- β-PbO2 (P42/mnm), -0.8% uniaxial strain along [110]: GGA-PBE volume per atom 15 Å^3/atom; vs experiment: unstrained PbO2 (P42/mnm): volume 13.88 Å³/atom (diffraction)
- wurtzite AlSb, +0.5% equibiaxial strain in (11-20): AM05 theoretical minimum direct band gap 1.041 eV; vs experiment: unstrained AlSb (F-43m): smallest direct gap 2.22 eV (300 K)
- rhombohedral bismuth ruthenium iron oxide (BiRuFe<sub>2</sub>O<sub>6</sub>) (R3, No. 146), 5 GPa: WC (remark: not the ground state) magnetization M 0.7 Bohr magnetons per atom
- hexagonal Ag<sub>6</sub>BSi<sub>2</sub> (P-62m, No. 189): SevenNet-0 (machine-learned potential) G<sub>H</sub> 5.36 GPa, isotropic Young's modulus in the Voigt–Reuss–Hill (VRH) scheme 15.68 GPa, second-order elastic constant C<sub>11</sub> 70.15 GPa, second-order elastic constant C<sub>12</sub> 66.89 GPa, second-order elastic constant C<sub>13</sub> 59.99 GPa, second-order elastic constant C<sub>33</sub> 106.0 GPa